DFT-r2SCAN predicts that W₂RuAl [I4/mmm, #139] has a mass per unit volume of 13.85 g/cm³, a mean NN distance of 2.610 angstrom, a unit cell dimension a of 3.692 angstrom, a lattice parameter c of 8.724 angstrom and a ⟨dNN⟩ (Al site, 12-fold coordination) of 2.775 angstrom.
DFT-PBEsol gives La₂Rh₃Ni [R-3m, #166] an atomic volume of 17.5 Å³/atom.
HISS predicts that Cd2Zn3STe4 [R3m] has an atomic volume of 29.0 Å³/atom.
DFT-PBEsol predicts that Mg₂Rh₆C [Fm-3m, #225] has a D(E) averaged from about 0.2 eV below to about 0.2 eV above EF of 0.696 states/eV per atom, an isotropic shear modulus μ (Hill approximation) of 99.20 GPa, a VRH-averaged elastic modulus E of 258.1 GPa, a c11 of 316.2 GPa, a c12 of 166.3 GPa and a c44 of 119.7 GPa.
DFT-r2SCAN predicts that BaLaAuTe₃ [Cmcm, #63] has a ΔHf of -1.55 eV per atom.
DFT-PBEsol predicts that AgIn₃Sb₂Te₂ [P-4m2, #115] (remark: without LO-TO splitting) has a highest phonon wavenumber at q = 0 (without LO–TO splitting) of 178 1/cm.
DFT-r2SCAN predicts that SnHgS2 [P3m1] (+1.5% uniaxial strain along [11-20]) (remark: doubtful: two programs disagree under PBEsol) has a calculated energy gap of 0.32 eV.
HSE12 predicts that Y₅GaN₆ [P2/m, #10] (keeping the Sc₅GaN₆ lattice) has a calculated energy gap of 1.16 eV.
PBEsol+SOC gives V6AlGa [Pm-3] (on the lattice of V6AlSn) a magnetization M of 0.25 Bohr magnetons per atom.
PET-MAD-S 1.6 (machine-learned potential) gives Ga₃PAs₂ [P6₃mc, #186] an atomic volume of 21.9 Å³/atom.
DFT-PBEsol gives A15 vanadium-gallium an atomic volume of 13.2 Å³/atom.
DFT-HSE06 predicts that Ca2CdTe3 [P-3m1] has an average electron effective mass of 0.35 mₑ.
GFN1-xTB (tight binding) predicts that Pt₇Sn [Fm-3m, #225] has a bulk elastic modulus of 206 GPa.
When Li2ZnSiS4 (orthorhombic) is measured, the band gap is 3.9 eV. DFT-HSE06 gives Li₂ZnSiS₄ [I-42m, #121] a calculated energy gap of 3.94 eV.
DFT-r2SCAN predicts that Ga4SnBi2Se [I-42m] (remark: without LO-TO splitting) has a highest phonon wavenumber at q = 0 (without LO–TO splitting) of 217 1/cm.
When unstrained MgTe (F-43m) is measured, the band gap is 3.6 eV. GLLB-SC gives NiAs-type MgTe [P63/mmc] (+3% biaxial strain in the (11-20) plane, other dimensions held) a calculated Eg^dir of 3.205 eV.